Calculated properties

WC gives Na$_{2}$SrSe$_{2}$ (P$\bar{3}$m1, #164) (+2% biaxial strain in the (11-20) plane) a calculated smallest direct gap of 2.109 eV.
HSE06 predicts that SrAgSb (P$\bar{6}$m2, #187) (on the lattice of BaAgSb) has a calculated smallest direct gap of 0.522 eV.
HSE06 gives InGa$_{4}$AlP$_{6}$ (Pmm2, #25) (+3% uniaxial strain along [001], other dimensions held) a calculated smallest direct gap of 2.258 eV, a harmonic mean of the directional hole effective masses of 0.248 m_e, a total energy per atom referenced to zero strain of 7.650 meV/atom and a uniaxial stress σ (positive in tension) of 3.907 GPa.
HSE06+D3 predicts that BF$_{2}$ (P2$_{1}$/c, #14) (at 1 GPa) has a calculated smallest direct gap of 6.886 eV.
r²SCANh gives In4PAsSb2 (Aem2) (at 1.5 GPa) a calculated smallest direct gap of 0.644 eV.
HSE06 gives YZnSbO (P4/nmm, #129) a calculated smallest direct gap of 1.200 eV.
M08-HX gives Rb4Te3Se (Pm) (+3% biaxial strain in the (001) plane, other dimensions held) a calculated smallest direct gap of 3.958 eV.
BEEF-vdW gives CsCuSe (P6$_{3}$/mmc, #194) a calculated smallest direct gap of 0.290 eV.
LDA predicts that Cs2NiTeO6 (P-3m1) has a calculated smallest direct gap of 1.623 eV.
PBEsol gives rorisite (CaFCl) (P4/nmm) a calculated smallest direct gap of 5.516 eV.
vdW-DF gives Cd$_{5}$Zn$_{2}$S$_{6}$Se (R3m, #160) a calculated smallest direct gap of 1.384 eV.
HSE06+D3 predicts that CH$_{3}$GeNO (Pnma, #62) (at 6 GPa) has a calculated smallest direct gap of 6.548 eV.
vdW-DF2 predicts that CSe$_{2}$ (carbon diselenide) (Pa$\bar{3}$, #205) (at 3 GPa) has a calculated smallest direct gap of 2.053 eV.
PBEsol0 predicts that Sr$_{2}$SnO$_{4}$ (strontium orthostannate) (P4$_{2}$/ncm, #138) (+0.5% uniaxial strain along [001]) has a calculated smallest direct gap of 5.229 eV and a median of the energy distribution of optical transitions of 11.34 eV. As measured, unstrained Sr2SnO4 (Cmce) has an optical gap of 4.6 eV (roughly, at an unstated temperature, by optical absorption).
HSE06 predicts that Sr$_{2}$HfO$_{4}$ (I4/mmm, #139) (at 15 GPa) has a calculated smallest direct gap of 5.447 eV.
r²SCAN0 predicts that In2GaBNP3 (P1) has a calculated smallest direct gap of 1.563 eV.